Calculated properties

DFT (PBEsol) predicts that SnSi2O6 in C2 has a calculated bandgap energy of 3.33 eV.

LDA (VWN) gives BaFCl in #216 a calculated bandgap energy of 5.80 eV.

revTPSS gives MgCdSe₂ in #156 (fixed MgCdS₂ cell) a calculated bandgap energy of 1.98 eV.

HSE06 hybrid DFT predicts that an atomically thin sheet of HfSnS₂Se₂ (in-plane ε_xx = ε_yy = +1.5%) (remark: doubtful: the gap is so narrow that the bands may be crossed or inverted) has a calculated bandgap energy of 0.14 eV.

DFT-LDA predicts that rhombohedral LaAlO₃ in #167 ((0001) in-plane biaxial strain of +2%) has a calculated bandgap energy of 3.99 eV. Measurements on unstrained LaAlO3 (R-3c) find a band gap of 5.6 eV (single crystal, optical measurement).

DFT-LDA predicts that Sn₂CGe in #160 ((10-10) in-plane biaxial strain of -0.5%) has a calculated bandgap energy of 0.00 eV.

GW (G0W0@PBE) gives ScAlP₂ in #156 a calculated bandgap energy of 2.55 eV.

r2SCAN meta-GGA predicts that PdFe in C2/m has a calculated bandgap energy of 0.00 eV.